KAg3ZrSe4 (P-43m) by r²SCAN+D3(BJ)-ATM => E_f -0.83 eV/atom
fcc strontium by PBEsol => Voigt–Reuss–Hill shear modulus 5.66 GPa, Hill-averaged Young's modulus 14.73 GPa, elastic stiffness c11 15.07 GPa, elastic stiffness c12 11.02 GPa, elastic stiffness c44 10.91 GPa, Poisson's ratio (Hill) 0.301 [lab value: shear modulus 6.03 GPa, Young's modulus 15.69 GPa (polycrystal, 298 K), C11 14.7 GPa (single crystal, 298 K), C12 12.04 GPa (from measured phonon spectra), C44 9.9 GPa (from measured phonon spectra), Poisson's ratio 0.28 (fcc, polycrystal, derived from measured elastic moduli)]
Tl2SBr2Cl4 (I4/mmm, no. 139) by PBEsol => hole effective mass (harmonic mean over directions) 1.160 mₑ, Voigt–Reuss–Hill shear modulus 9.88 GPa, Hill-averaged Young's modulus 25.50 GPa, highest Γ-point phonon frequency of the simulation cell 335.1 1/cm, Poisson's ratio (Hill) 0.290, longitudinal wave speed cL in a polycrystal 2.519 km/s
Co2CuAl (Fm-3m), on the lattice of Rh2CuAl by r²SCAN => net magnetization 0.66 Bohr magnetons per atom
Mo2ZrCN2 (I4mm, no. 107) by r²SCAN => average volume per atom 11.1 Å3/atom
pentacopper silicide (P-62m, no. 189), uniaxially strained by -2% along [11-20] by PET-MAD-S 1.6 (machine-learned potential) => average volume per atom 11.4 Å3/atom
MgCd4S2Se3 (R3m) by Hartree-Fock => Voigt–Reuss–Hill shear modulus 19.80 GPa, Hill-averaged Young's modulus 52.54 GPa, elastic stiffness c11 81.79 GPa, elastic stiffness c12 36.61 GPa, elastic stiffness c13 31.76 GPa
HfCo5 (Cmmm) by r²SCAN => net magnetization 1.15 Bohr magnetons per atom
HgBa (Pm-3m, no. 221) by PBEsol => elastic stiffness c44 19.24 GPa, Poisson's ratio (Hill) 0.258, longitudinal wave speed cL in a polycrystal 2.510 km/s, polycrystalline transverse sound velocity 1.433 km/s, Debye temperature from elastic constants 146.3 K
NaInS2 (R3m) by AM05 => E_f -0.94 eV/atom
TiVSiC3 (P3m1, no. 156), pressure: 1.5 GPa by HSE06 => lowest q = 0 optical phonon frequency ν_opt (minus sign if imaginary) 111.3 1/cm
Zr3MnO (Pm-3m) by AM05 (remark: without LO-TO splitting) => ω_max(Γ) 553 1/cm